Computed values

## Ca6AgAuAl4 (I4/mmm), on the lattice of Ca6AgAuIn4
r²SCAN results
lowest optical phonon at the zone centre (negative if imaginary): -43.16 cm⁻¹

## GaIn3As4 (P2/m)
LDA (VWN) results
density of states within about 0.2 eV of the Fermi level: 0.420 states/eV per atom

## baddeleyite-type TaNO, -0.8% biaxial strain in the (010) plane
r²SCAN results
remark: without LO-TO splitting
top optical phonon: 849 cm-1
expt.: unstrained TaNO (P21/c): highest zone-centre phonon = 835 cm⁻¹ (powder, Raman at ambient conditions)

## LaSc3S4 (Pm-3m)
r²SCAN results
density: 4.136 g/cm³
mean distance to the nearest neighbour: 2.722 Å
lattice constant a: 5.444 Å
mean distance from Sc to its 6 nearest neighbours: 2.722 Å
mean distance from La to its 6 nearest neighbours: 2.722 Å